DFT results

Crystal & Space group & Case & Method & Calculated VBM–CBM gap [eV] & experimental value \\
\hline
BiO₂ & C2/c, No. 15 & uniaxial strain ε = -0.8% along [100] & r²SCAN & 1.6 & unstrained BiO2 (C2/c): optical gap = 2.0 eV (at an unstated temperature) \\